Computed values

Sc8AlBN10 in R-3m; PET-OMAD-S (machine-learned potential); V/N: 10.3 Å³/atom
FeNiB<sub>2</sub> in Amm2, No. 38, biaxially strained by +2.4% in the (001) plane, cell otherwise fixed; DFT (PBE); DOS within ~0.2 eV of E<sub>F</sub>: 0.385 states/eV per atom; avg. Fermi velocity v<sub>F</sub>: 3.473 10⁵ m/s; spin polarization near the Fermi level: 12.30 %; highest spin magnetic moment among all atomic sites: 1.289 μ_B; E<sub>strain</sub>: 16.19 meV atom⁻¹; average in-plane stress (tensile positive): 12.91 GPa
α-cobalt in P6<sub>3</sub>/mmc, No. 194; PET-OMat-S (machine-learned potential); V/N: 10.8 Å³/atom [experiment: volume 11.07 Å³/atom (diffraction)]
InGa<sub>4</sub>AlSb<sub>6</sub> in Cm, No. 8, (001)-plane biaxial strain: +1.5%; PET-OMat-S (machine-learned potential); V/N: 31.7 Å³/atom